DFT results

GGA-PBEsol gives V2MoFe [Fm-3m, no. 225] a ν_VRH of 0.296, a longitudinal wave speed c_L in a polycrystal of 6.963 km/s, a polycrystalline transverse sound velocity of 3.745 km/s and an elastic-constant Debye temperature T_D of 534.7 K.

HSE gives δ-NbN a ν_VRH of 0.316, a longitudinal wave speed c_L in a polycrystal of 7.987 km/s, a polycrystalline transverse sound velocity of 4.141 km/s and an elastic-constant Debye temperature T_D of 630.1 K. Experiment gives it a Poisson's ratio of 0.26 (sound velocity) and a Debye temperature of 363 K (calorimetric, heat capacity). Experiment gives NbN (hexagonal epsilon-NbN, P63/mmc) a longitudinal speed of sound of 8.77 km/s (ceramic, 300 K, ultrasonic interferometry) and a transverse speed of sound of 4.91 km/s (ceramic, 300 K, ultrasonic interferometry).

r²SCAN predicts that CoMn7 [Fm-3m, no. 225] (remark: not the ground state; doubtful) has a ν_VRH of 0.299, a longitudinal wave speed c_L in a polycrystal of 7.497 km/s, a polycrystalline transverse sound velocity of 4.012 km/s and an elastic-constant Debye temperature T_D of 612.0 K.

AM05 gives rock-salt CuH (remark: doubtful) a ν_VRH of 0.345, a longitudinal wave speed c_L in a polycrystal of 5.480 km/s, a polycrystalline transverse sound velocity of 2.665 km/s and an elastic-constant Debye temperature T_D of 467.1 K.

rVV10 predicts that Sb [C2/m, no. 12] (remark: doubtful) has a ν_VRH of 0.269. Experimentally, Sb (rhombohedral, R-3m) has a Poisson's ratio of 0.33 (polycrystal, derived from measured elastic moduli).

GGA-PBEsol predicts that TiIr5 [F-43m] (on the lattice of TiCo5) has a ν_VRH of 0.361, a longitudinal wave speed c_L in a polycrystal of 7.569 km/s, a polycrystalline transverse sound velocity of 3.534 km/s and an elastic-constant Debye temperature T_D of 526.6 K.

GGA-PBEsol gives L12 Cu3Au a ν_VRH of 0.353, a longitudinal wave speed c_L in a polycrystal of 4.411 km/s, a polycrystalline transverse sound velocity of 2.101 km/s and an elastic-constant Debye temperature T_D of 299.4 K. In the lab, Cu3Au (Pm-3m) shows a Debye temperature of 285 K (ordered L1_2, calorimetric).

HSE gives LiVPtHg [F-43m, no. 216] a ν_VRH of 0.394, a longitudinal wave speed c_L in a polycrystal of 3.912 km/s, a polycrystalline transverse sound velocity of 1.638 km/s and an elastic-constant Debye temperature T_D of 223.7 K.

r2SCAN+D3(BJ) gives ordered AlSe0.5S0.5 [P21/m, no. 11] (remark: doubtful) a ν_VRH of 0.250.

GGA-PBEsol gives BeMg3S4 [P-43m, no. 215] a ν_VRH of 0.336, a longitudinal wave speed c_L in a polycrystal of 6.760 km/s, a polycrystalline transverse sound velocity of 3.358 km/s and an elastic-constant Debye temperature T_D of 412.0 K.

GGA-PBEsol gives Tl2WBr6 [Fm-3m, no. 225] a ν_VRH of 0.316, a longitudinal wave speed c_L in a polycrystal of 2.209 km/s, a polycrystalline transverse sound velocity of 1.147 km/s and an elastic-constant Debye temperature T_D of 124.6 K.

GGA-PBEsol predicts that Hg7Al [Fm-3m, no. 225] has a ν_VRH of 0.446, a longitudinal wave speed c_L in a polycrystal of 1.917 km/s, a polycrystalline transverse sound velocity of 0.601 km/s and an elastic-constant Debye temperature T_D of 72.17 K.

GGA-PBEsol gives HfB12 [Fm-3m, no. 225] a ν_VRH of 0.171, a longitudinal wave speed c_L in a polycrystal of 10.03 km/s, a polycrystalline transverse sound velocity of 6.319 km/s and an elastic-constant Debye temperature T_D of 1051 K.

GGA-PBEsol predicts that Sc4Po3Te [Pm-3m, no. 221] has a ν_VRH of 0.341, a longitudinal wave speed c_L in a polycrystal of 3.544 km/s, a polycrystalline transverse sound velocity of 1.740 km/s and an elastic-constant Debye temperature T_D of 195.8 K.

GGA-PBEsol predicts that W4NiGaS8 [F-43m, no. 216] has a ν_VRH of 0.373, a longitudinal wave speed c_L in a polycrystal of 5.079 km/s, a polycrystalline transverse sound velocity of 2.288 km/s and an elastic-constant Debye temperature T_D of 299.3 K.

GGA-PBEsol predicts that cubic double perovskite Ba2ZnWO6 has a ν_VRH of 0.309, a longitudinal wave speed c_L in a polycrystal of 5.401 km/s, a polycrystalline transverse sound velocity of 2.839 km/s and an elastic-constant Debye temperature T_D of 399.6 K.